- Fe2Ni (space group #164): r2SCAN meta-GGA net spin moment 2.1 μ_B/atom
- TlLaSe2 (space group #227): r2SCAN meta-GGA r2SCAN-calculated ε_inf 7.18
- Zr3TiO8 (space group I-42m): r2SCAN meta-GGA calculated density 5.61 g/cm^3, energy above the lowest-energy combination of other phases 22 meV atom⁻¹, atomization energy per atom 7.32 eV atom⁻¹
- KMnAs (space group P4/nmm): r2SCAN+rVV10 highest magnetic moment on any atom 4.06 μ_B, magnetisation μ_0M 0.00 T, lowest energy among non-FM spin configurations, referenced to FM -386 meV per magnetic atom [experimental value: ordered moment = 4.03 μB (powder, for Mn, 14 K, neutron diffraction)]